1. HgGe4S5 (space group I4/mmm): vdW-DF-C09 density of states within about 0.2 eV of the Fermi level 0.127 states/eV per atom
2. Mo2SSe3 (space group P-6m2): PBE+D3(BJ) energy of formation -0.76 eV/atom
3. MnS (space group P6_3/mmc), under 9 GPa: r2SCAN+rVV10 calculated band gap 0.00 eV
4. Ni2InVO6 (space group R3): PBE+U largest spin moment on one atom 1.760 μB
5. KCuVN2 (space group P-4m2), -0.5% (001) biaxial strain: DFT (LDA) (remark: doubtful) net moment 0.03 μB/atom
6. Ni: DFT-PBE net moment 0.68 μB/atom; vs observed: saturation moment per atom 0.6 μB (bulk value)
7. CaCdAsI (space group Pmm2), uniaxially strained by +1% along [001]: DFT-PBEsol volume 37.3 Å³/atom
8. Sc4YAlN6 (space group C2): DFT (LDA) (remark: doubtful: it includes the strain energy of another functional's geometry) energy of formation -2.10 eV/atom
9. CdZnTi2O6 (space group R3), +1% biaxial strain in the (0001) plane: MACE-MPA-0 (machine-learned potential) volume 11.6 Å³/atom
10. TaSi5C6 (space group P3m1): DFT-PBEsol density 4.971 g/cm³, mean distance to the nearest neighbour 1.908 Å, lattice constant a 3.115 Å, lattice constant c 15.64 Å, mean distance from the Ta site to its 4 nearest neighbours 2.061 Å
11. Ti5Pt5Ge3Si2 (space group R3m), +2.4% biaxial strain in the (0001) plane: SevenNet-0 (machine-learned potential) energy relative to the unstrained cell 7.637 meV/atom, mean in-plane stress, positive in tension 2.994 GPa
12. Ge4STe3 (space group Pm), +2% strain along [001], no Poisson relaxation: hybrid DFT (HSE06) (remark: doubtful: the step to a band edge, which was taken from another method's bands, may not hold here) calculated smallest direct gap 0.718 eV
13. Si (space group I-43m), at 1.5 GPa: DFT-PBE lattice constant a 10.04 Å, density 2.119 g/cm³, mean distance to the nearest neighbour 2.342 Å, shortest distance from Si to its first shell of neighbours 2.335 Å, longest distance from Si to its first shell of neighbours 2.402 Å, change in volume -1.791 %; vs observed: Si (cubic, Fd-3m) at ambient pressure: density 2300 kg/m³
14. W3MoS4Se4 (space group P3m1), -1% (0001) biaxial strain: GLLB-SC mean electron mass 0.54 m_e
15. AlB2-type VB2 (space group P6/mmm): DFT (r2SCAN) volume 7.8 Å³/atom; vs observed: volume 7.82 Å³/atom (diffraction)
16. Ca2HgB2O6 (space group R-3m): DFT (r2SCAN) energy of formation -2.44 eV/atom